First-principles data

Al3 Mg1 P5 Si1 (P2₁) | r²SCAN | G-modulus 45 GPa | Young modulus 114 GPa
LiLuMg18Se16S4 (P4/m) | r2SCAN with independent particles and G0W0's gap, at 589 nm | refractive-index anisotropy Δn at 589 nm (when below the direct energy gap) 0.007 | sub-direct-gap refractive index n(589 nm) 2.35
chalcopyrite-type BeSiP₂ | HSE06 | calculated Eg^dir 1.85 eV | density 2.48 g cm⁻³ | decomposition energy ΔEd (compound minus competing phases) -148 meV per atom
Al6 Ni7 O18 Sr1 (P-1) | r2SCAN+U (remark: the magnetic order is undecided) | largest local moment 1.72 μB | spontaneous magnetization 0.08 T | energetic preference for ferromagnetism over the lowest-lying alternative ordering -25 meV per magnetic atom
Mn2CoB (Pnma), double counting: fixed, bands: r2scan, kelvin: 600 | r2SCAN+DMFT at 600 K with a fixed double counting, paramagnetic, with an assumed rate for phonons | ρ(T = 600 K) calculated within DMFT 120 μΩ-cm | thermopower at 600 K from DMFT 0.0 uV/K
N2 O2 Ti3 (Cmmm) | r²SCAN | total magnetic moment per atom 0.0 Bohr magnetons per atom
LiMg3SnB4H (P3m1) | r²SCAN | heat of formation -0.2 eV per atom
Al5 Lu3 O12 (Ia-3d) | PBE0 (remark: without LO-TO splitting) | highest-frequency Γ mode without LO–TO splitting 886 cm^-1 [experiment: Al5 Lu3 O12 (Ia-3d): highest zone-centre phonon = 864 cm⁻¹ (polycrystal, doped, 295 K, Raman scattering)]